When In in P6/mmm is calculated with PBE (remark: without LO-TO splitting), the ω<sub>max</sub>(Γ) is 90 cm⁻¹.

We ran PET-OMAD-S (machine-learned potential) on rock-salt NaBr in Fm-3m (remark: without LO-TO splitting) and found that its ω<sub>max</sub>(Γ) is 135 cm⁻¹. In the lab, NaBr (Fm-3m) shows a highest zone-centre phonon of 135 cm⁻¹ (film, far-infrared transmission).

We ran PET-OMat-S (machine-learned potential) on CeCo2SnGe in I4mm (remark: without LO-TO splitting) and found that its ω<sub>max</sub>(Γ) is 280 cm⁻¹.

When ordered HfS<sub>1.75</sub>Se<sub>0.25</sub> in P3m1 is calculated with PBE+D3(BJ) (remark: without LO-TO splitting), the ω<sub>max</sub>(Γ) is 328 cm⁻¹.

We ran r2SCAN on ordered Al<sub>0.75</sub>In<sub>0.25</sub> in I4/mmm ((001) biaxial strain, ε = +2%) (remark: doubtful: the k-mesh, or the interpolation on it, may be too coarse; without LO-TO splitting) and found that its ω<sub>max</sub>(Γ) is 263 cm⁻¹.

When cubic strontium tin oxide is calculated with PBEsol (remark: without LO-TO splitting), the ω<sub>max</sub>(Γ) is 691 cm⁻¹.

We ran PET-OMAD-S (machine-learned potential) on TaZr<sub>2</sub>TiSi<sub>8</sub> in Amm2 (remark: without LO-TO splitting) and found that its ω<sub>max</sub>(Γ) is 448 cm⁻¹.

We ran PBE on Cu<sub>2</sub>ScAlO<sub>4</sub> in P-3m1 (remark: without LO-TO splitting) and found that its ω<sub>max</sub>(Γ) is 732 cm⁻¹.

We ran WC on BaCuSF in P4/nmm (on the lattice of BaCuSeF) (remark: without LO-TO splitting) and found that its ω<sub>max</sub>(Γ) is 280 cm⁻¹.

When NaSbTe<sub>2</sub> in R-3m (uniaxially strained by +2.4% along [0001]) is calculated with CHGNet 0.3.0 (machine-learned potential) (remark: without LO-TO splitting), the ω<sub>max</sub>(Γ) is 100 cm⁻¹.

We ran PBE on CaAl<sub>2</sub>HfO<sub>6</sub> in P4/mmm (at p = 6 GPa) (remark: without LO-TO splitting) and found that its ω<sub>max</sub>(Γ) is 848 cm⁻¹.

We ran PET-OMat-S (machine-learned potential) on LiAuCuGa in F-43m (remark: without LO-TO splitting) and found that its ω<sub>max</sub>(Γ) is 368 cm⁻¹.

We ran PBE on In<sub>3</sub>GaAlSb<sub>5</sub> in Cm (remark: without LO-TO splitting) and found that its ω<sub>max</sub>(Γ) is 292 cm⁻¹.

When GaAl<sub>2</sub>As<sub>3</sub> in P3m1 (in the unit cell of GaAl<sub>2</sub>P<sub>3</sub>) is calculated with PET-MAD-S 1.6 (machine-learned potential) (remark: without LO-TO splitting), the ω<sub>max</sub>(Γ) is 429 cm⁻¹.

When rock-salt strontium monoselenide in Fm-3m is calculated with r2SCAN (remark: without LO-TO splitting), the ω<sub>max</sub>(Γ) is 136 cm⁻¹. Measurements on SrSe (Fm-3m) find a zone-centre TO phonon of 141 cm⁻¹.

We ran MACE-MPA-0 (machine-learned potential) on ordered Ga<sub>0.75</sub>Al<sub>0.25</sub>As in Amm2 (+4.5% [100]/[010] shear strain) (remark: without LO-TO splitting) and found that its ω<sub>max</sub>(Γ) is 332 cm⁻¹.

We ran PBEsol on Sr2FeH6 in Fm-3m (remark: without LO-TO splitting) and found that its ω<sub>max</sub>(Γ) is 1675 cm⁻¹.

When PbZnTe<sub>2</sub> in P3m1 is calculated with LDA (remark: without LO-TO splitting), the ω<sub>max</sub>(Γ) is 197 cm⁻¹.

When wurtzite zinc(II) sulfide (+1.2% [11-20]/[1-100] shear strain) is calculated with PBE (remark: without LO-TO splitting), the ω<sub>max</sub>(Γ) is 322 cm⁻¹. When unstrained ZnS (F-43m) is measured, the highest zone-centre phonon is 278 cm⁻¹ (at 16 K, by Raman scattering).

When HfZrGeSnO<sub>8</sub> in I-4 is calculated with PBEsol (remark: without LO-TO splitting), the ω<sub>max</sub>(Γ) is 738 cm⁻¹.

We ran PET-OMat-S (machine-learned potential) on GdRu<sub>4</sub>Ga<sub>8</sub> in I4/mmm (remark: without LO-TO splitting) and found that its ω<sub>max</sub>(Γ) is 268 cm⁻¹.

When Cd<sub>2</sub>HgS<sub>3</sub> in Imm2 ((001) biaxial strain, ε<sub>∥</sub> = -2.25%, ε<sub>⊥</sub> = 0) is calculated with MACE-MPA-0+D3(BJ) (machine-learned potential) (remark: without LO-TO splitting), the ω<sub>max</sub>(Γ) is 301 cm⁻¹.

When zincite (zinc(II) oxide) is calculated with PBEsol+U (remark: without LO-TO splitting), the ω<sub>max</sub>(Γ) is 546 cm⁻¹. As measured, it has a highest zone-centre phonon of 552 cm⁻¹ (the silent B1 mode, at 10 K, by inelastic neutron scattering, on a single crystal).

When magnesium silicon nitride (MgSiN<sub>2</sub>) in R-3m is calculated with PBEsol (remark: without LO-TO splitting), the ω<sub>max</sub>(Γ) is 763 cm⁻¹. In experiments on MgSiN2 (wurtzite-derived orthorhombic, Pna21), the highest zone-centre phonon is 1026 cm⁻¹ (powder, Raman).

We ran AM05 on CuAl in Pm-3m (remark: without LO-TO splitting) and found that its ω<sub>max</sub>(Γ) is 260 cm⁻¹.

We ran PBE on Sn2STe in P4/mmm (at 1 GPa) (remark: without LO-TO splitting) and found that its ω<sub>max</sub>(Γ) is 103 cm⁻¹.

When ordered Sc<sub>0.5</sub>In<sub>0.5</sub>N in P4/mmm (uniaxially strained by -3% along [110]) is calculated with r2SCAN (remark: without LO-TO splitting), the ω<sub>max</sub>(Γ) is 521 cm⁻¹.

When Au2ClBr in P4/mmm is calculated with PBE (remark: without LO-TO splitting), the ω<sub>max</sub>(Γ) is 182 cm⁻¹.

When YSc<sub>3</sub>AlN<sub>5</sub> in R3m is calculated with PBE (remark: without LO-TO splitting), the ω<sub>max</sub>(Γ) is 653 cm⁻¹.

We ran PBE on hexagonal tungsten monocarbide ((0001) biaxial strain, ε = -4.5%) (remark: without LO-TO splitting) and found that its ω<sub>max</sub>(Γ) is 662 cm⁻¹.

We ran PET-MAD-S 1.6 (machine-learned potential) on elpasolite cesium sodium yttrium fluoride in Fm-3m (remark: without LO-TO splitting) and found that its ω<sub>max</sub>(Γ) is 464 cm⁻¹. Measurements on Cs2NaYF6 (Fm-3m) find a highest zone-centre phonon of 468 cm⁻¹.

When Au<sub>2</sub>Cu<sub>3</sub>NiSn<sub>2</sub> in Pm is calculated with PBE (remark: without LO-TO splitting), the ω<sub>max</sub>(Γ) is 185 cm⁻¹.